First-principles data

Formula, Space group, Case, Method, Remark, Result, experiment
monoclinic MoWTe4, Pm, "-3% biaxial strain parallel to (001), zero out-of-plane strain", rev-vdW-DF2, -, N(E) within ~0.4 eV of EF 0.297 states/eV per atom, -
Y6ScInN8, C2/m, -, DFT-PBE, -, minimum distance from Y to its nearest neighbors 2.366 Å; d_max from Y to its first coordination shell 2.454 Å, -
Ta3WVC5, Imm2, -, WC, doubtful: it includes the strain energy of another functional's geometry, heat of formation -0.45 eV/atom, -
rhombohedral Zn4MgS5, R3m, biaxially strained by +1.5% in the (0001) plane, PET-OMat-S (machine-learned potential), -, volume 21.2 Å^3/atom, -
wolframite-type ScNbO4, P2/c, -1% biaxial strain in the (001) plane, HSEsol, -, theoretical bandgap energy 5.02 eV, "unstrained ScNbO4 (monoclinic wolframite-type, P2/c): band gap 4.8 eV (powder, UV-vis diffuse reflectance)"
SiIn, I-4m2, -, DFT-PBE, -, volume 21.5 Å^3/atom, -
alpha-tungstia, P4/nmm, biaxially strained by +0.8% in the (001) plane, WC, -, theoretical minimum direct energy gap 0.407 eV, "unstrained WO3 (P21/c): smallest direct gap 3.5 eV (direct optical gap, photoelectrochemical)"
monoclinic WZrSe4, P2/m, -, rev-vdW-DF2, -, mean distance d_avg of the 3 nearest atoms from the Se site 2.626 Å, -
SrPbZr2O6, Pmm2, at 2.5 GPa, HSE06@PBE, -, theoretical minimum direct energy gap 4.942 eV, -
Cr4Ru3CoPb4, Imm2, -, DFT-PBE, -, heat of formation 0.50 eV/atom, -
tetragonal ZrFe2BaO6, P4/mmm, -, revTPSS, -, N(E) within ~0.2 eV of EF 0.493 states/eV per atom; spin polarization P close to the Fermi level -60.89 %; largest single-site spin moment (m_max) 2.293 μB, -
tetragonal Ga4InSb5, I-4m2, -, DFT-PBEsol, -, volume 29.7 Å^3/atom, -
2H-CuGaO2, P63/mmc, +3% biaxial strain in the (0001) plane, DFT-PBE, doubtful, harmonic average of the effective mass of holes over crystal directions 3.175 m_e, -
trigonal GeSiCSn, P3m1, -, LAK, doubtful: it includes the strain energy of another functional's geometry, heat of formation 0.41 eV/atom, -
monoclinic Ni2PtCoSi4, Pm, "+2% biaxial strain parallel to (001), zero out-of-plane strain", DFT-r2SCAN, -, average nearest-neighbour interatomic distance 2.306 Å; minimum distance from Si to its nearest neighbors 2.244 Å; d_max from Si to its first coordination shell 2.661 Å, -
trigonal AlGa5Sb6, P3m1, -, PBE0@PBE, -, theoretical minimum direct energy gap 1.359 eV, -
tetragonal AlFeLa2O6, P4/mmm, -, SCAN, -, N(E) within ~0.2 eV of EF 0.132 states/eV per atom; spin polarization P close to the Fermi level -44.35 %, -
monoclinic SnZrTe4, P2/m, -, PBE+D3(BJ), -, N(E) within ~0.2 eV of EF 0.479 states/eV per atom, -
rhombohedral YScO3, R32, -, DFT-HSE06, -, theoretical minimum direct energy gap 6.204 eV, -
trigonal MoPtSe3Te, P3m1, -, PBE+D3(BJ), -, ρ 8.645 g/cc; average nearest-neighbour interatomic distance 2.574 Å; unit-cell edge length a 3.388 Å; c lattice constant 12.67 Å; mean distance d_avg of the 6 nearest atoms from the Pt site 2.634 Å, -
monoclinic AlGa3N2P2, Cm, under uniaxial strain of -2.4% in the [010] direction, DFT-PBEsol, -, theoretical bandgap energy 0.00 eV, -
hexagonal Co2PI, P-6m2, -, PET-OMat-S (machine-learned potential), -, polycrystalline shear modulus in the Voigt-Reuss-Hill approximation 21.32 GPa; aggregate Young's modulus Y (VRH) 59.67 GPa; elastic tensor component C11 156.9 GPa; elastic tensor component C12 58.84 GPa; elastic tensor component C13 74.20 GPa; elastic tensor component C33 165.8 GPa, -
hexagonal ZrHfN2, P-6m2, -, DFT-PBE, -, unit-cell edge length a 3.173 Å; c lattice constant 5.473 Å; ρ 10.36 g/cc; average nearest-neighbour interatomic distance 2.281 Å, -
CsCl-type rhodium aluminide, -, -, DFT-PBE, -, volume 13.5 Å^3/atom, -
Mg2C, Fm-3m, -1.2% uniaxial strain along [001], r²SCAN+D4, doubtful, electron band mass 0.27 m_e, -
orthorhombic Zn2MgO3, Imm2, -, DFT-PBEsol, -, volume 11.9 Å^3/atom, -
M'-yttrium orthotantalate, -, -, DFT-HSE06, -, theoretical minimum direct energy gap 6.022 eV, YTaO4 (C2/c): band gap 5.0 eV (transmittance)
cubic ReMgSr2O6, Fm-3m, -, WC, -, magnetization M 0.09 μ_B/atom, -
tetragonal Cu2Ir, I4/mmm, -, DFT-PBEsol, -, compression modulus 223 GPa, -
monoclinic AgLiN2O4, Cm, -, PBE+D3(BJ), doubtful, electron band mass 3.70 m_e, -
HfSSe, P3m1, +2% uniaxial strain along [11-20], PET-OMAD-S+D3(BJ) (machine-learned potential), without LO-TO splitting, highest-frequency Γ mode without LO–TO splitting 303 cm^-1, -
CuPt-ordered GaInSb2, -, at 8 GPa, DFT-PBEsol, -, relative change in volume ΔV/V0 -12.04 %, -